formula & symmetry & system & theory & remark & result & experiment \\
\hline
monoclinic GeP & C2/m, monoclinic & - & B3LYP & it relaxed far from the starting structure & calculated minimum direct band gap 2.83 eV & band gap = 0.9 eV \\
zinc-blende CuF & - & - & r2SCAN0 & - & ΔEf -1.19 eV per atom & - \\
L21 GeMnRh2 & - & - & r2SCAN+D3 & - & unit cell dimension a 6.009 Å & a = 5.993 Å (L21, 298 K) \\
YAB (Al3B4O12Y) & R32, rhombohedral & - & rVV10 & - & single-crystal elastic constant C33 254 GPa; single-crystal elastic constant C44 68.9 GPa; single-crystal elastic constant C66 102 GPa & C33 = 270.9 GPa (295 K, ultrasonic pulse-echo), C44 = 74.9 GPa (295 K, ultrasonic pulse-echo) \\
L21 MnPd2Sn & - & - & DFT (r2SCAN) & - & magnetization M 1.10 μB/atom & saturation moment per atom = 1.05 μB \\
orthorhombic BaF4Mg & Cmc2_1, orthorhombic & - & r2SCANh & - & K0 62 GPa & bulk modulus = 60.65 GPa (orthorhombic, 293 K, adiabatic, Hill average of single-crystal constants, ultrasonic pulse) \\
ilmenite FeO3Ti & - & - & vdW-DF2 & - & unit cell dimension a 5.166 Å; cell length c 14.453 Å & a = 5.09, c = 14.06 Å (E2_2) \\
rhombohedral BiS2Tl & R-3m, rhombohedral & - & r2SCAN-L & - & calculated minimum direct band gap 0.75 eV & band gap = 0.4 eV \\
rutile-type IrO2 & - & - & rVV10 & - & magnetization M 0.00 μB/atom & - \\
tetragonal O4SrW & - & - & BLYP & - & static dielectric constant 9.6 & static permittivity = 8.6 (powder, microwave permittivity measurement) \\
schafarzikite (FeO4Sb2) & - & - & DFT-LDA & - & spin magnetic moment μS on the iron atom 0.56 μB & ordered moment = 3.8 μB (for Fe, 4.2 K) \\
AlCTi2 MAX phase & P6_3/mmc, hexagonal & - & DFT (r2SCAN) & - & ΔEf -0.79 eV per atom & - \\
La4Cu6MnS10 & P-1 & - & RPBE & - & unit cell dimension a 6.718 Å; b-axis length 7.385 Å; cell length c 8.949 Å; lattice angle α 83.48 degrees; β 74.39 degrees; interaxial angle gamma 89.59 degrees & - \\
orthorhombic Ge3NiY & Cmmm, orthorhombic & - & HSE06+D3 & - & unit cell dimension a 3.989 Å; b-axis length 21.278 Å; cell length c 3.996 Å & a = 4.06, b = 21.529, c = 4.063 Å (SmNiGe3-type orthorhombic, powder XRD, on the paper's own axes) \\
orthorhombic GeRh & Pnma, orthorhombic & - & vdW-DF3-opt2 & - & ΔEf -0.53 eV per atom & formation enthalpy = -113.8 kJ/mol (direct synthesis calorimetry) \\
orthorhombic LaGaO3 & Pnma & - & rVV10 & - & single-crystal elastic constant C33 276 GPa; single-crystal elastic constant C44 86.6 GPa; single-crystal elastic constant C66 93.3 GPa & - \\
filled skutterudite Fe4P12Pr & - & - & AM05 & - & K0 177 GPa & - \\
tetragonal CoO6Sb2 & P4_2/mnm, tetragonal & - & vdW-DF2 & - & ΔEf -1.37 eV per atom & - \\
Rb2TeI6 & Fm-3m & on the r2SCAN+rVV10 structure & G0W0@r2SCAN & - & calculated band gap Eg 2.20 eV & Rb2TeI6 (P4/mnc): optical gap = 1.43 eV (optical) \\
V2CAs & P63/mmc & - & r2SCAN+rVV10 & - & magnetization M 0.00 μB/atom & - \\
rhombohedral Cl3CsGe & - & - & hybrid DFT (HSE06) & - & average volume per atom 33.9 Å³/atom & - \\
η′-Cu6Sn5 & - & - & DFT (PBE) & - & K0 81 GPa & bulk modulus = 84.4 GPa (ultrasonic pulse-echo) \\
lawrencite (FeCl2) & R-3m & - & PBEsol+U & on the crystal relaxed again in that, with a U of 3.5 eV on Fe; relaxed again into space group R-3m & static dielectric constant 6.0 & - \\
MgZn2-type Al2Hf & - & - & BEEF-vdW & - & average volume per atom 17.3 Å³/atom & - \\
TiAu2 & I4/mmm & - & PBE+D3 & in its own antiferromagnetic order & magnetization M 0.00 μB/atom & - \\
olivine FeLiO4P & - & - & PBE0 & - & average volume per atom 10.4 Å³/atom & volume = 10.41 Å³/atom (diffraction) \\
HfAu & P4/nmm & - & HSEsol & - & unit cell dimension a 3.458 Å; cell length c 6.309 Å & a = 3.46 Å (TiCu type (B11)) \\
cubic ClTl & Pm-3m, cubic & - & DFT (r2SCAN) & - & static dielectric constant 61.2 & static permittivity = 31.9 (dielectric measurement at 2 MHz) \\
monoclinic BiO12Pb3V3 & Cc, monoclinic & - & hybrid DFT (HSE06) & - & unit cell dimension a 10.887 Å; b-axis length 15.404 Å; cell length c 9.412 Å; β 125.33 degrees & - \\
orthorhombic Ba2InSbSe5 & Cmc2_1, orthorhombic & - & HSE06+D3 & - & ΔEf -1.40 eV per atom & - \\
chalcopyrite AgAlS2 & I-42d & - & DFT (PBE) & - & unit cell dimension a 5.741 Å; cell length c 10.512 Å & a = 5.707, c = 10.28 Å (chalcopyrite, 298 K) \\
monoclinic CuNb3O8 & P2_1/c, monoclinic & - & LAK & - & average volume per atom 12.0 Å³/atom & volume = 11.67 Å³/atom (diffraction) \\